With PBE+D3(BJ), we obtain for hexagonal BiTeCl (P6₃mc) (remark: doubtful) a static dielectric constant ε0 of 23.9. With GGA-PBEsol, we obtain for rhombohedral InAlO₃ (R3m) ((112̄0) plane strained biaxially by -1%) a static dielectric constant ε0 of 10.0. Calculations on YH3O3 (P63) with GGA-PBEsol yield a static dielectric constant ε0 of 16.6. Calculations on rhombohedral Sr₂BN₂Br (R3̄m) ((0001) plane strained biaxially by -1%) with GGA-PBEsol yield a static dielectric constant ε0 of 7.7. With GGA-PBEsol, we obtain for rock salt NaBr (at a pressure of 8 GPa) a static dielectric constant ε0 of 4.7. In the lab, NaBr (NaCl type, Fm-3m) at ambient pressure shows a static permittivity of 6.4 (infrared reflectivity oscillator fit). With GGA-PBE, we obtain for monoclinic Sc₃Ga₂AlN₆ (Cm) ((100) plane strained biaxially by -0.8%) a static dielectric constant ε0 of 13.3. With GGA-PBE, we obtain for orthorhombic ordered Mg₀.₂₅Zn₀.₇₅O (Pmm2) (+1.5% (001) biaxial strain, out-of-plane dimension fixed) (remark: doubtful) a static dielectric constant ε0 of 9.7. Calculations on ideal β-cristobalite GeO₂ (Fd3̄m) with GGA-PBE yield a static dielectric constant ε0 of 6.1. Experimentally, GeO2 (P42/mnm) has a static permittivity of 14.5 (single crystal, in the basal plane, infrared reflectance).